{"compound": "PbSrBa2O", "space_group": "P4/mmm", "system": "+3.6% equibiaxial strain in (001)", "method": "HSE06 hybrid DFT", "computed band gap [eV]": 0.00}
{"compound": "Cd2SSe", "space_group": "P4/mmm", "method": "r2SCAN+D3(BJ)", "remark": "doubtful: so small a gap may close between the k-points", "computed band gap [eV]": 0.06}
{"compound": "SiGe", "space_group": "C2/c", "system": "at 1 GPa", "method": "DFT (PBEsol)", "computed band gap [eV]": 0.41, "expt.": "Si0.5Ge0.5 (alloy, amorphous): optical gap = 1.45 eV (film, hydrogenated a-Si,Ge:H, about 50 at.% Ge, glow discharge, Tauc plot)"}
{"compound": "MoWN2", "space_group": "C2/m", "system": "+2.4% [010] uniaxial strain, lateral dimensions fixed", "method": "DFT (PBE)", "computed band gap [eV]": 0.00}
{"compound": "Ta6C2N", "space_group": "P312", "method": "optB86b-vdW", "computed band gap [eV]": 0.00}
{"compound": "Al2NP", "space_group": "P3m1", "system": "-2.25% (10-10) biaxial strain, out-of-plane dimension fixed", "method": "HSE06 hybrid DFT", "remark": "doubtful: the step to a band edge, which was taken from another method's bands, may not hold here", "computed band gap [eV]": 0.00}
{"compound": "GeBiSbSe4", "space_group": "I-4m2", "system": "external pressure of 6 GPa", "method": "DFT (PBE)", "computed band gap [eV]": 0.00}
{"compound": "Co2PdPtCu4", "space_group": "P4mm", "system": "on the lattice of Co2NiPtCu4", "method": "LDA (VWN)", "computed band gap [eV]": 0.00}
{"compound": "AlGaS3", "space_group": "C2/m", "method": "PBE0@PBE", "computed band gap [eV]": 3.15}
{"compound": "WGa3In3O12", "space_group": "R3", "system": "+1% equibiaxial strain in (0001)", "method": "HSE06@PBE", "computed band gap [eV]": 3.35}
{"compound": "KLaHf2O6", "space_group": "P4/mmm", "system": "at 6 GPa", "method": "r2SCAN+D3(BJ)-ATM", "computed band gap [eV]": 4.15}
{"compound": "zinc-blende GaAs", "space_group": "F-43m", "method": "PBEsol+D3(BJ)", "computed band gap [eV]": 0.64, "expt.": "band gap = 1.43 eV (bulk)"}
{"compound": "α-lithia", "system": "+2% equibiaxial strain in (111)", "method": "DFT (PBE)", "computed band gap [eV]": 4.64, "expt.": "unstrained Li2O (Fm-3m): optical gap = 6.6 eV (optical absorption)"}
{"compound": "ZrAl2BaO6", "space_group": "I-42m", "method": "HSE06@PBE", "computed band gap [eV]": 4.79}
{"compound": "SnSi3O8", "space_group": "R3m", "system": "on the lattice of GeSi3O8", "method": "DFT-LDA", "computed band gap [eV]": 3.75}
{"compound": "Ti3SrBa2O9", "space_group": "Cm", "system": "+1% (001) biaxial strain, out-of-plane dimension fixed", "method": "r2SCAN meta-GGA", "computed band gap [eV]": 2.66}
{"compound": "CsSb2Se4", "space_group": "P-1", "system": "+2% equibiaxial strain in (001)", "method": "DFT (PBEsol)", "computed band gap [eV]": 0.89}
{"compound": "Al2TeSe", "space_group": "R3m", "method": "PBE0@PBE", "computed band gap [eV]": 2.23}
{"compound": "Hg2SSe", "space_group": "P-4m2", "system": "+1% uniaxial strain along [001]", "method": "DFT (PBE)", "computed band gap [eV]": 0.00}
{"compound": "CrSi2", "space_group": "P6422", "method": "DFT (PBE)", "computed band gap [eV]": 0.35, "expt.": "band gap = 0.35 eV (C40, single crystal)"}
{"compound": "tetragonal barium titanium oxide", "method": "GW (G₀W₀@PBE)", "computed band gap [eV]": 3.36, "expt.": "band gap = 3.26 eV (tetragonal, 298 K)"}
{"compound": "NaSb2NbO6", "space_group": "P4mm", "system": "external pressure of 1 GPa", "method": "HSE06@PBE", "computed band gap [eV]": 1.61}
{"compound": "PtGe2Te3", "space_group": "Immm", "method": "r2SCAN meta-GGA", "computed band gap [eV]": 0.00}
{"compound": "BAlN2", "space_group": "Cm", "method": "SCAN", "computed band gap [eV]": 4.80}
{"compound": "manganese metastannate", "space_group": "R3c", "system": "-1.5% equibiaxial strain in (0001)", "method": "DFT (PBEsol)", "computed band gap [eV]": 0.00}
{"compound": "NbReS2Se2", "space_group": "R3m", "system": "at 3 GPa", "method": "PBE+D3(BJ)", "computed band gap [eV]": 0.00}
{"compound": "NiZn2O3", "space_group": "P-3m1", "system": "-3% equibiaxial strain in (0001)", "method": "HSE06 hybrid DFT", "computed band gap [eV]": 2.92}
{"compound": "Ba2YTaS6", "space_group": "Fm-3m", "system": "at 4 GPa", "method": "PBE0@PBE", "computed band gap [eV]": 1.96}
{"compound": "MnFeTe2", "system": "sheet", "method": "HSE06 hybrid DFT", "computed band gap [eV]": 0.00}
{"compound": "HfMoN2Cl2", "system": "sheet", "method": "DFT (PBE)", "computed band gap [eV]": 0.00}
{"compound": "ZrSi3O8", "space_group": "P2/m", "method": "HSE06@PBE", "computed band gap [eV]": 3.27}
{"compound": "stishovite (SiO2)", "space_group": "P42/mnm", "method": "PBE0", "computed band gap [eV]": 7.87, "expt.": "optical gap = 8.75 eV (single crystal, 290 K, optical absorption threshold)"}